Simulation summary

According to OFR2, TaNb2W3 (space group P4/mmm, #123) has a formation energy of -0.07 eV/atom. According to r2SCAN, TiNi3Li2 (space group P4/mmm, #123) has an atomic volume of 11.7 Å3/atom. At the DD-RSH-CAM level, SrCoO6I (space group P312, #149) shows a theoretical minimum direct band gap of 7.043 eV. At the LDA level, ordered Na0.5Li0.5Cl0.75Br0.25 (space group P4/mmm, #123) shows a m_h* (harmonic average over directions) of 1.155 mₑ. At the WC level, ordered Hf2Zr0.5Ti0.5N2 (space group P2/m, #10) shows an average DOS within approximately ±0.4 eV of the Fermi level of 0.485 states/eV per atom. At the rVV10 level, tungstenite (tungsten disulfide) (space group P63/mmc, #194) (+1.12% shear strain between [11-20] and [0001]) (remark: without LO-TO splitting) shows an ω_max(Γ) of 418 1/cm. When unstrained WS2 (P63/mmc) is measured, the highest zone-centre phonon is 438.3 cm⁻¹ (powder, 300 K, infrared reflectance). According to BEEF-vdW, L21 NbCo2Al (+1.6% biaxial strain in the (001) plane) (remark: without LO-TO splitting) has an ω_max(Γ) of 318 1/cm. At the evGW@r2SCAN level, PbMg4Te2Se3 (space group Cm, #8) shows a theoretical band gap E_g of 3.04 eV. According to r2SCAN, Ca2AlNbO6 (space group I4/m, #87) (remark: without LO-TO splitting) has an ω_max(Γ) of 860 1/cm. At the HSE06 level, CdZn2S2Se (space group C222, #21) (+1.5% biaxial strain in the (001) plane) shows a unit-cell edge length a of 3.872 Å, a cell length b of 7.148 Å, a lattice constant c of 9.005 Å, a crystallographic density D_x of 5.148 g cm⁻³, an average nearest-neighbor distance ⟨d_NN⟩ of 2.449 Å and a smallest first-neighbour distance of cadmium of 2.582 Å. At the r2SCAN level, CaZnSi2 (space group R-3m, #166) (remark: doubtful) shows an average DOS within approximately ±0.2 eV of the Fermi level of 0.364 states/eV per atom. According to HISS, aluminum tantalate (AlTaO4) (space group Cmmm, #65) (remark: without LO-TO splitting) has an ω_max(Γ) of 894 1/cm. According to r2SCAN+rVV10+SOC, TaMo (space group Amm2) has an average DOS within approximately ±0.2 eV of the Fermi level of 0.773 states/eV per atom. According to r2SCAN, Mg3MoN4 (space group Pmn21) (remark: without LO-TO splitting) has an ω_max(Γ) of 882 1/cm. At the GAM level, MgSc2GeO6 (space group P-3m1, #164) (-0.8% biaxial strain in the (0001) plane) shows an atomic volume of 12.9 Å3/atom. According to rev-vdW-DF2, Ta5V (space group P4/mmm, #123) (+3% uniaxial strain along [110]) has a frequency of the lowest Γ-point optical mode (negative values denote imaginary frequencies) of 50.32 1/cm.